Simulation summary

- rhombohedral ordered Ga₀.₆Al₀.₄As₀.₄Sb₀.₆ (R3m): optB88-vdW mean atomic volume 27.8 Å³/atom
- hexagonal Hf₄CuZnN₂ (P-6m2): PET-MAD-S 1.6 (machine-learned potential) mean atomic volume 15.1 Å³/atom
- rhombohedral ordered BeHg₀.₅Zn₀.₅S₂ (R3m): r2SCAN meta-GGA mean atomic volume 18.3 Å³/atom
- trigonal Ir₇Rh₂ (P-31m): r²SCAN+SOC mean atomic volume 14.1 Å³/atom
- orthorhombic VWRhNi (Pmmm): HSE06 hybrid DFT mean atomic volume 13.0 Å³/atom
- tetragonal YHfIr₂Al (I-4m2): HSE06 hybrid DFT mean atomic volume 19.6 Å³/atom
- cubic MgSc₃O (Pm-3m): optB88-vdW mean atomic volume 18.0 Å³/atom
- Tl2AsF5 (I4mm): rSCAN mean atomic volume 19.0 Å³/atom
- rock-salt ZrC, under uniaxial strain of -2% in the [111] direction: DFT (PBEsol) mean atomic volume 12.6 Å³/atom; vs measured: unstrained ZrC (Fm-3m): volume = 12.98 Å³/atom (298 K, diffraction)
- orthorhombic Ba₂ZnGe (Amm2): MACE-MPA-0 (machine-learned potential) mean atomic volume 34.7 Å³/atom
- cubic ordered RuAl₀.₇₅Ga₀.₂₅ (Im-3m): DFT (PBEsol) mean atomic volume 13.2 Å³/atom
- hexagonal Mo₂ZnC (P-6m2): BLYP mean atomic volume 13.8 Å³/atom
- rhombohedral NiCoO₂ (R-3m): HSE06 hybrid DFT mean atomic volume 9.4 Å³/atom
- hexagonal Nb₄InC₂S (P-6m2): SevenNet-l3i5 (machine-learned potential) mean atomic volume 15.0 Å³/atom
- orthorhombic La₂Au₃Cu (Pmm2): MACE-MPA-0 (machine-learned potential) mean atomic volume 23.9 Å³/atom
- SrRuP (P4/nmm), -2.4% biaxial strain in the (001) plane: SevenNet-0 (machine-learned potential) mean atomic volume 24.8 Å³/atom